Computed values

Fm-3m ThSe(100) on Fm-3m Cu(100), fit 4 / r²SCAN+rVV10 / work of separation: 1.66 J/m² / shortest distance across: 2.49 Å / contact potential: -1.68 eV
KTa0.5Nb0.5O3/KNbO3 on SrTiO3(001) / a dielectric-dependent hybrid + spin-orbit coupling (remark: this method failed a lab check: barrier for electrons) / electron barrier from the first layer into the second: -0.303 eV
cubic MgIn2S4 (100) with a cubic Si (100) overlayer / r²SCAN+rVV10 / work of separation: 1.59 J/m² / shortest distance across: 2.16 Å / interface dipole: -0.318 eV
orthorhombic ZrO2 (100) contacted by hexagonal Lu (10-10) / r²SCAN+rVV10 with HSE06 band edges (remark: this method failed a lab check: a barrier's change between two metals on one substrate) / electron barrier: 0.952 eV / hole barrier: 4.55 eV
cubic Co2MnGa (100) with a cubic Na (100) overlayer, coincidence cell 2 / r²SCAN+rVV10 / work of separation: 1.18 J/m² / shortest distance across: 3.02 Å / contact potential: -1.73 eV
tetragonal BaCu2O2 (100) with an orthorhombic ZrSi (001) overlayer, coincidence cell 2 / r²SCAN+rVV10 / shortest distance across: 2.00 Å / interface dipole: 1.17 eV
cubic CaTe (100)/cubic BAs (110) junction / r²SCAN+rVV10 with HSE06 band edges / valence offset (film less substrate): 0.0432 eV / conduction offset (film less substrate): 0.313 eV
tetragonal BaO2 (001) with an orthorhombic LaRh (010) overlayer / r²SCAN+rVV10 / shortest distance across: 2.10 Å / interface dipole: 0.613 eV
413 MAX phase Ti4AlN3 / r²SCAN / volume: 11 Å³ per atom [measured: volume = 11.33 Å³/atom (diffraction)]
tetragonal CuGaS2 (101) with an orthorhombic Cu2MgSiS4 (010) overlayer / r²SCAN+rVV10 / work of separation: 0.346 J/m² / shortest distance across: 2.25 Å / interface dipole: -0.205 eV
rhombohedral Ba2BiSbO6 (11-20) contacted by cubic Al (110) / r²SCAN+rVV10 with HSE06 band edges (remark: this method failed a lab check: a barrier's change between two metals on one substrate) / electron barrier: 0.684 eV / hole barrier: 2.02 eV
orthorhombic YCa2O3 [Immm] / r²SCAN / bulk modulus: 132 GPa